Calculated properties

Crystal; Space group; System; measured; Theory; Remark; Result
CdI2-type ferrous iodide; -; -4.5% equibiaxial strain in (0001); -; DFT (r2SCAN); -; net magnetic moment μ 0.0 μB per atom
orthorhombic trilithium vanadate; Pmn2_1, orthorhombic; -0.8% strain applied along the [010] axis; unstrained Li3VO4 (Pmn21): optical gap 3.87 eV (single crystal, UV-visible transmission edge); r2SCANh; -; theoretical direct gap E_g,dir 5.287 eV
orthorhombic Ge3Si7; Imm2, orthorhombic; external pressure of 6 GPa; -; DFT (r2SCAN); -; average volume per atom 20 Å^3/atom
LaMnZn2; P4/mmm; -; -; DFT (PBE); -; "density of states N(E) averaged over approximately E_F ± 0.2 eV 0.751 states/eV per atom; avg. Fermi velocity v_F 3.864 10⁵ m/s; spin polarization near the Fermi level -14.06 %; largest on-site spin moment 3.420 μB"
tetragonal scheelite NaO4I; -; +3% equibiaxial strain in (001); -; DFT (PBE); -; (001) out-of-plane strain -2.605 %
NiAs-type MgSe; P63/mmc; -; MgSe (rock salt, Fm-3m): density 4.2 g/cm³; DFT (PBEsol); -; "volumetric mass density 4.227 g cm⁻³; average nearest-neighbour interatomic distance 2.728 Å; a-axis length 3.829 Å; unit cell dimension c 6.390 Å; minimum distance from Mg to any other atom 2.728 Å"
monoclinic NiPtZr2Si4; Pm, monoclinic; -1% equibiaxial strain in (001); -; DFT (PBE); -; "density of states N(E) averaged over approximately E_F ± 0.2 eV 0.276 states/eV per atom; ΔE vs. the undeformed cell 2.156 meV/atom; average in-plane normal stress (+ tensile, − compressive) -2.249 GPa"
hexagonal TaHfN2; P-6m2, hexagonal; +1% strain applied along the [0001] axis; -; PET-OMAD-S (machine-learned potential); -; lowest Γ-point phonon frequency excluding acoustic modes (imaginary reported as negative) 110.4 cm^-1
monoclinic Bi2IBr; Cm, monoclinic; -; -; PET-MAD-S 1.6+D3(BJ) (machine-learned potential); without LO-TO splitting; ω_max(Γ) 142 cm^-1
WMoSe4; -; sheet, on the lattice of WMoS4; -; DFT (PBE); -; "average nearest-neighbour interatomic distance 2.521 Å; thickness excluding van der Waals radii 3.450 Å; ⟨d⟩ from the Se site to its 3 NNs 2.522 Å"
hexagonal magnesium sulphide; P6_3mc, hexagonal; +2.4% equibiaxial strain in (0001); unstrained MgS (Fm-3m): volume 17.61 Å³/atom (diffraction); DFT-LDA; -; average volume per atom 22 Å^3/atom
cubic PtCuMo6; Pm-3, cubic; -; -; MACE-MPA-0 (machine-learned potential); -; average volume per atom 15 Å^3/atom
trigonal AlGa3N4; P3m1, trigonal; -; -; DFT (PBE); -; directional harmonic mean hole mass ⟨1/m_h*⟩⁻¹ 0.503 m0
tetragonal Ni8CO; P4/mmm, tetragonal; +3% strain applied along the [001] axis; -; DFT (PBEsol); -; "density of states N(E) averaged over approximately E_F ± 0.2 eV 1.371 states/eV per atom; spin polarization near the Fermi level -44.17 %; largest on-site spin moment 0.659 μB; ΔE vs. the undeformed cell 8.146 meV/atom; applied uniaxial stress (σ > 0 for tension) 8.150 GPa"
trigonal WVSe2Te2; P3m1, trigonal; in the unit cell of NbWSe2Te2; -; PBE+D3(BJ); -; net magnetic moment μ 0.1 μB per atom
orthorhombic ZnMg3O4; Pmm2, orthorhombic; -0.75% equibiaxial strain in (010); -; DFT (PBEsol); -; average volume per atom 11 Å^3/atom
trigonal CuNiCo; P3m1, trigonal; -; -; DFT (PBE); -; "density of states N(E) averaged over approximately E_F ± 0.2 eV 1.121 states/eV per atom; avg. Fermi velocity v_F 2.907 10⁵ m/s; spin polarization near the Fermi level -68.96 %; largest on-site spin moment 1.651 μB"
tetragonal CaBa2TeO6; I4/m, tetragonal; -; -; DFT (PBE); doubtful; "average nearest-neighbour interatomic distance 2.175 Å; unit cell dimension c 8.511 Å; ⟨d⟩ from the Te site to its 6 NNs 1.957 Å"
orthorhombic Sn4La3; Cmcm, orthorhombic; -0.75% strain applied along the [010] axis; -; MACE-MPA-0 (machine-learned potential); -; average volume per atom 31 Å^3/atom
gallium(III) nitride; -; -1.2% strain applied along the [1-100] axis; unstrained GaN (P63mc): highest zone-centre phonon 692 cm⁻¹ (300 K, inelastic x-ray scattering); PET-OMAD-S (machine-learned potential); without LO-TO splitting; ω_max(Γ) 677 cm^-1
rhombohedral Fe2Cr2BaO7; R32, rhombohedral; -; -; PBE+U; -; enthalpy of formation -1.9 eV atom⁻¹
rhombohedral GaScSe2Te; R3m, rhombohedral; -; -; PBE+D3(BJ); -; theoretical E_g 0.0 eV
monoclinic GeSi3O8; C2, monoclinic; -1% strain applied along the [001] axis; -; rigid-ion Morse (force field); -; average volume per atom 14 Å^3/atom
tetragonal Ti2TaBa3O9; P4/mmm, tetragonal; -1% equibiaxial strain in (001); -; DFT (PBEsol); -; "density of states N(E) averaged over approximately E_F ± 0.4 eV 0.181 states/eV per atom; ΔE vs. the undeformed cell 3.416 meV/atom; average in-plane normal stress (+ tensile, − compressive) -4.015 GPa"